When unstrained TiO2 (P42/mnm) is measured, the volume is 10.41 Å³/atom (diffraction). According to DFT (r2SCAN), titanium dioxide(B) [C2/m, No. 12] (uniaxial strain ∥ [010]: -0.5%) has a volume of 11.9 Å³/atom.

At the r²SCAN+SOC level, La₂Y₂PSbBi₂ [P2/m, No. 10] shows an energy of formation of -1.38 eV/atom.

According to AM05, Ag3AuSn2 [P-3m1] has an energy of formation of 0.02 eV/atom.

At the hybrid DFT (HSE06) level, MgAuZn₂Se₄ [I-42m, No. 121] (+2.4% biaxial strain in (001), no Poisson relaxation) (remark: without LO-TO splitting) shows a top optical phonon of 247 cm-1.

According to DFT-PBEsol, IrCuAl2 [Cmme] has a volume of 13.2 Å³/atom.

At the SevenNet-0 (machine-learned potential) level, L12 TiIr3 [Pm-3m] (-1% biaxial strain in the (001) plane) (remark: without LO-TO splitting) shows a top optical phonon of 177 cm-1.

At the DFT-PBEsol level, TiMo₂AlC₂ MAX phase shows a density of states within about 0.4 eV of the Fermi level of 0.439 states/eV per atom, a shear modulus (Hill average) of 141.8 GPa, a Young's modulus (Hill average) of 353.9 GPa, an elastic constant C11 of 413.6 GPa, an elastic constant C12 of 155.1 GPa and an elastic constant C13 of 145.4 GPa.

At the DFT (r2SCAN) level, HfZrSbN [P-6m2, No. 187] shows a density of 9.807 g/cm³, a mean distance to the nearest neighbour of 2.454 Å, a lattice constant a of 3.467 Å, a lattice constant c of 13.19 Å and a mean distance from the Sb site to its 12 nearest neighbours of 3.205 Å.

According to vdW-DF3-opt1, HfSeH2 [R3m] (-1.5% biaxial strain in the (0001) plane) has a volume of 11.5 Å³/atom.

At the AM05 level, Co₂NiAl₃ [P4/mmm, No. 123] shows a density of states within about 0.4 eV of the Fermi level of 0.547 states/eV per atom.

At the hybrid DFT (HSE06) level, BaSr2Zn [I4/mmm] shows a calculated band gap of 0.00 eV.

According to optB88-vdW, orthorhombic silicon disulfide [Ibam, No. 72] (uniaxially strained by -2.25% along [010], zero transverse strain) has a calculated band gap of 2.34 eV.

At the optB88-vdW level, YAu₂Ge₂ [I4/mmm, No. 139] (remark: without LO-TO splitting) shows a top optical phonon of 266 cm-1.

At the DFT (r2SCAN) level, In₅AlP₄As₂ [P3m1, No. 156] ((0001)-plane biaxial strain: +2.4%) shows an energy relative to the unstrained cell of 12.94 meV/atom and a mean in-plane stress, positive in tension of 3.237 GPa.

According to DFT-PBEsol, MgSO₄ (magnesium sulfate) [I-4, No. 82] has a lowest optical phonon at the zone centre (negative if imaginary) of 81.28 cm⁻¹.

According to DFT-PBEsol, NbPt [Amm2, No. 38] (uniaxial strain ∥ [001]: +0.5%) has a lowest optical phonon at the zone centre (negative if imaginary) of 72.92 cm⁻¹.

At the optPBE-vdW level, CrAgTe₄ [P2/m, No. 10] (remark: not the ground state) shows an energy of formation of -0.07 eV/atom.

According to hybrid DFT (HSE06), RhPt₃ [P4/mmm, No. 123] has a density of states within about 0.2 eV of the Fermi level of 1.163 states/eV per atom.

At the PET-MAD-S 1.6+D3(BJ) (machine-learned potential) level, CsRb₂YI₆ [R3, No. 146] (remark: without LO-TO splitting) shows a top optical phonon of 148 cm-1.

According to DFT-PBEsol, CuAg [P-6m2, No. 187] has a bulk modulus of 136 GPa.

According to r²SCAN+SOC, Zr₃In₃Al₂ [P-62m, No. 189] (in the unit cell of Ti₃In₃Al₂) has a density of states within about 0.2 eV of the Fermi level of 0.563 states/eV per atom.

At the hybrid DFT (HSE06) level, HfZrCr₂Mo₂ [Imm2, No. 44] shows a volume of 16.3 Å³/atom.

At the DFT (r2SCAN) level, Sc₅Ga₃N₈ [Immm, No. 71] (remark: doubtful) shows a mean electron mass of 0.35 m_e.

According to MACE-MPA-0 (machine-learned potential), Ba3Sc2ZrO9 [P-3m1] (+3% biaxial strain in the (11-20) plane) has a lowest optical phonon at the zone centre (negative if imaginary) of 66.13 cm⁻¹.

At the r²SCAN+rVV10 level, MnMoF6 [R-3] shows a volume of 13.0 Å³/atom.

At the DFT-PBEsol level, BaScSn [P4/nmm, No. 129] shows a resistivity times mean free path, ρλ (in the basal plane) of 20.81 10⁻¹⁶ Ω m², a resistivity times mean free path, ρλ (along c) of 20.35 10⁻¹⁶ Ω m², a Poisson's ratio (Hill average) of 0.309, a longitudinal speed of sound in a polycrystal of 3.329 km/s, a transverse speed of sound in a polycrystal of 1.749 km/s and an elastic Debye temperature of 182.0 K.

According to MS1, MgCu₂SnSe₄ [I-4, No. 82] has a volume of 24.1 Å³/atom.

According to HSEsol, Nb₄Mo [I4/m, No. 87] ((001)-plane biaxial strain: +0.5%) has a density of states within about 0.2 eV of the Fermi level of 0.906 states/eV per atom.

When MgSe (NaCl type (B1), Fm-3m) is measured, the formation enthalpy is -272 kJ/mol (298 K). According to DFT-PBEsol, NiAs-type magnesium selenide has an energy of formation of -1.25 eV/atom.

At the WC level, BaSnSeO₆ [P312, No. 149] shows a calculated smallest direct gap of 2.560 eV.

According to DFT-PBEsol, BaWO₄ (barium tungstate) [I4₁/amd, No. 141] has a calculated smallest direct gap of 4.553 eV.

According to DFT-PBEsol, W₂Ru₃Ir₃ [P-6m2, No. 187] has a phonon-limited resistivity at 300 K of 10.9 μΩ cm.